{"compound": "tetragonal FeSb₂", "space_group": "I4/mcm", "measured": "FeSb2 (Pnnm): formation enthalpy = -15.1 kJ/mol (298 K)", "method": "MACE-MPA-0 (machine-learned potential)", "enthalpy of formation [eV/atom]": 0.16}
{"compound": "Cs2RbIrCl6", "space_group": "Fm-3m", "method": "r²SCAN", "remark": "without LO-TO splitting", "highest-frequency Γ mode without LO–TO splitting [cm⁻¹]": 342}
{"compound": "orthorhombic PbSeS", "space_group": "Pmn2₁", "method": "WC", "computed energy band gap [eV]": 0.24}
{"compound": "trigonal RuPt₂", "space_group": "P-3m1", "method": "r²SCAN", "enthalpy of formation [eV/atom]": 0.03}
{"compound": "monoclinic GaTaO₄", "space_group": "C2/m", "method": "GGA-PBEsol", "static dielectric constant": 13.8}
{"compound": "monoclinic BaW₂O₆", "space_group": "C2/m", "method": "GGA-PBEsol", "incompressibility [GPa]": 104}
{"compound": "hexagonal BaPdO₃", "space_group": "P6₃22", "method": "SCAN+rVV10", "hole effective mass (harmonic mean over directions) [m_e]": 2.172}
{"compound": "rhombohedral CaCdSe₂", "space_group": "R-3m", "system": "keeping the CaMgSe₂ lattice", "method": "r²SCAN", "mean nearest-neighbor separation [Å]": 2.832, "avg. NN distance at the Cd site (6 neighbors) [Å]": 2.812}
{"compound": "rhombohedral Cd₂GaBiO₆", "space_group": "R3", "method": "HSE", "enthalpy of formation [eV/atom]": -1.15}
{"compound": "rhombohedral PbAl₄Sb₄S", "space_group": "R3m", "method": "TASK", "hole effective mass (harmonic mean over directions) [m_e]": 0.298}
{"compound": "tetragonal Zn₂GeSe₄", "space_group": "I-42m", "method": "r²SCAN", "computed energy band gap [eV]": 2.00}
{"compound": "orthorhombic Sc₉Ni₂Pd", "space_group": "Immm", "method": "GGA-PBEsol", "volume [Å³/atom]": 19.6}
{"compound": "delafossite AgAlO₂", "space_group": "R-3m", "system": "under 3 GPa pressure", "method": "PET-OMat-S (machine-learned potential)", "directionally averaged lattice thermal conductivity κL at 300 K [W/mK]": 40.72, "basal-plane (⊥ c) lattice thermal conductivity at T = 300 K [W/mK]": 43.42, "c-axis lattice thermal conductivity at 300 K [W/mK]": 35.31, "average lattice thermal conductivity of the isotopically pure crystal at 300 K [W/mK]": 41.28}
{"compound": "cubic Pd₆HfSn", "space_group": "Fm-3m", "method": "PET-OMAD-S (machine-learned potential)", "enthalpy of formation [eV/atom]": -0.70}
{"compound": "tetragonal HgTe", "space_group": "P4₂/mnm", "measured": "HgTe (F-43m): volume = 34.01 Å³/atom (diffraction)", "method": "SevenNet-0 (machine-learned potential)", "volume [Å³/atom]": 39.0}
{"compound": "cubic BaZrO3", "space_group": "Pm-3m", "system": "+1.5% shear strain between [110] and [001]", "method": "r²SCAN", "elastic strain energy [meV atom⁻¹]": 0.950, "shear stress [GPa]": 1.365}